Computed values

[HSE06 hybrid DFT] PbI2 [Fd-3m]: calculated least direct gap = 3.41 eV [experiment: PbI2 (hexagonal, P-3m1): band gap = 2.32 eV (298 K)]
[r2SCAN meta-GGA] Cs2MnRhH6 [C2/m]: calculated least direct gap = 0.27 eV
[HSE06 hybrid DFT] Li2CO3 [P4_2mc]: calculated least direct gap = 6.93 eV [experiment: Li2CO3 (C2/c): optical gap = 7.5 eV (roughly, between 7.1 and 7.6 eV by the onset's assumed shape, at 295 K, by reflection electron energy loss spectroscopy)]
[HSE06 hybrid DFT] NbOCl2 [C2]: calculated least direct gap = 1.99 eV
[HSE06 hybrid DFT] cubic Cs2CuSbCl6: calculated least direct gap = 2.88 eV
[HSE06 hybrid DFT] CsK2Cd3Sb3 [P6_3/mcm]: calculated least direct gap = 0.81 eV
[HSE06 hybrid DFT] BaSrPt2O6 [P3m1]: calculated least direct gap = 3.78 eV
[HSEsol] NaZnSb [P-6m2]: calculated least direct gap = 1.31 eV, density = 4.30 g/cm³, energy above competing phases = 63 meV/atom
[HSE06 hybrid DFT] Li3Bi [P3m1]: calculated least direct gap = 0.94 eV
[r2SCANh] Ca2TiO4 [Pnma]: calculated least direct gap = 5.79 eV, density = 3.10 g/cm³, energy above competing phases = -3 meV/atom
[r2SCAN meta-GGA] Y(HCO2)3 [R3m]: calculated least direct gap = 4.56 eV
[r2SCAN+U] Pb2MnF6 [Fmm2]: calculated least direct gap = 3.01 eV
[HSE06 hybrid DFT] CsKTeBr4 [Pmmm]: calculated least direct gap = 2.05 eV
[HSE06 hybrid DFT] ZrI3 [Pnnm]: calculated least direct gap = 1.13 eV
[HSE06 hybrid DFT] SrCa2F6 [P-3m1]: calculated least direct gap = 9.45 eV
[HSE06 hybrid DFT] Tl2Be3S4 [Ibam]: calculated least direct gap = 1.82 eV
[r2SCAN+D4] Li4BiSe2I3 [R-3m]: calculated least direct gap = 1.58 eV
[r2SCAN+rVV10] LiAlS2 [I-42d]: calculated least direct gap = 3.93 eV
[r2SCANh] Li5CuO4 [C2/m]: calculated least direct gap = 2.68 eV, density = 2.91 g/cm³, energy above competing phases = 10 meV/atom
[HSE06 hybrid DFT] Li2MgBr4 [Cmmm]: calculated least direct gap = 5.85 eV
[HSE06 hybrid DFT] Hf2N2S [P-3m1]: calculated least direct gap = 2.99 eV
[r2SCAN+U] WF3 [Pm-3m]: calculated least direct gap = 4.08 eV
[HSE06+D3] P4O8 [C2/c]: calculated least direct gap = 5.74 eV, density = 2.59 g/cm³ [experiment: P4O8 (orthorhombic): density = 2.539 g/cm³ (293 K)]
[HSE06 hybrid DFT] Li5Ni2NbO8 [P2]: calculated least direct gap = 2.67 eV, density = 4.39 g/cm³
[r2SCAN meta-GGA] Na6Ru3O10 [P1]: calculated least direct gap = 0.71 eV
[DFT (PBE)] Li2MgSi [F-43m]: calculated least direct gap = 1.98 eV
[HSE06 hybrid DFT] CaPb2TeO6 [R-3]: calculated least direct gap = 4.29 eV
[DFT (PBE)] Sr2FeO3Cl [P4/nmm]: calculated least direct gap = 1.22 eV
[HSE06 hybrid DFT] NbPtIn [F-43m]: calculated least direct gap = 1.02 eV
[r2SCAN meta-GGA] CsGd2F7 [Cmmm]: calculated least direct gap = 6.66 eV
[r2SCAN+rVV10] LiAlCl4 [P2_1/c]: calculated least direct gap = 6.37 eV
[HSEsol] NaNbS2 [P-6m2]: calculated least direct gap = 1.89 eV, density = 4.31 g/cm³